DFT results

[r²SCAN] PdGa2Sn [#11]: width of the photon-energy range with hyperbolic dispersion = 0.00 eV, average interband dielectric loss factor ε″ over the 800–2500 nm band = 54
[r2SCAN+rVV10] C22H32N2O11 [#1]: Pugh ratio (K/G) = 2.52, longitudinal wave velocity = 3.90 km s⁻¹, vt = 1.99 km s⁻¹, vm = 2.23 km s⁻¹, θD = 323 K, glass limit of κ_lat = 1.0 W/(m·K)
[r²SCAN] Mg2ScUN4 [#10]: electric field gradient Vzz at Sc = -2.16 ×10²¹ V/m², Sc quadrupolar asymmetry parameter ηQ = 0.69, magnitude of the Sc quadrupole coupling constant = 11.5 MHz, Sc NQR frequency ν_NQR (highest line) = 2.34 MHz
[r²SCAN] CaAgIn5 [P4/mmm]: ε″ (interband, 0.5 eV) = 64, ε″ (interband, 0.75 eV) = 53, ε″ (interband, 1 eV) = 48, ε″ (interband, 1.25 eV) = 41, ε″ (interband, 1.5 eV) = 33, ε″ (interband, 2 eV) = 17
[r2SCAN+rVV10] IrV5Te12 [Cm]: mean Bader basin volume V_Bader of Ir = 19.6 Å³, mean Bader basin volume V_Bader of V = 11.4 Å³, mean Bader basin volume V_Bader of Te = 32.7 Å³
[r²SCAN] Ag8Au2Ga [#12]: unscreened intraband plasma energy = 7.23 eV, smallest eigenvalue of the unscreened plasma frequency tensor = 6.87 eV, plasmonic quality factor −ε1/ε2 at 633 nm = 3.7, solar absorptance of an opaque sample = 15 %, luminous transmittance of a 10 nm thick film = 48 %, width of the photon-energy range with hyperbolic dispersion = 0.00 eV
[r²SCAN] K2ZnP4O12 [#9]: Pugh ratio (K/G) = 1.67, longitudinal wave velocity = 5.04 km s⁻¹, vt = 2.91 km s⁻¹, vm = 3.23 km s⁻¹, θD = 402 K, glass limit of κ_lat = 1.1 W/(m·K)
[r²SCAN] MnPd3Au2 [Cmmm]: electronic density of states at the Fermi level N(EF) = 0.26 per eV per atom
[r2SCAN+rVV10] Na3BiPu2Se6 [#12]: CBM effective mass = 20.00 m0
[r²SCAN] Ni2RhPt8 [#12]: number of 3d electrons per nickel atom in filled states = 8.7, band center ε_3d − EF of occupied Ni states = -2.25 eV, number of 4d electrons per rhodium atom in filled states = 8.2, band center ε_4d − EF of occupied Rh states = -2.63 eV, number of 5d electrons per platinum atom in filled states = 8.9, band center ε_5d − EF of occupied Pt states = -3.55 eV
[r2SCAN+U] Fe4O(PO4)2 [#14]: net magnetic moment μ = 0.53 μ_B/atom
[r2SCAN+SOC] CrNiAs [#189]: MAE per unit volume = -0.19 MJ/m³, magnetocrystalline energy = -0.047 meV per magnetic atom, magnetic polarization J (spin only) = 0.91 T [measured: net moment 0.37 μB/atom (at 4.2 K, from magnetisation, by an Arrott plot, on a polycrystal)]
[r²SCAN] Hf2GeSb [#160]: ε″ (interband, 0.5 eV) = 16, ε″ (interband, 0.75 eV) = 10, ε″ (interband, 1 eV) = 16, ε″ (interband, 1.25 eV) = 19, ε″ (interband, 1.5 eV) = 19, ε″ (interband, 2 eV) = 17
[r²SCAN] Ca2MgIn2 [P4/mbm]: ε″ (interband, 3 eV) = 7.2, ε″ (interband, 5 eV) = 4.9
[r2SCAN+U] Ag2CuF6 [#14]: E_form = -1.46 eV/atom
[r²SCAN] Rb3NpO4(OH)2·3H2O [C2/c]: V/N = 12.5 Å³/atom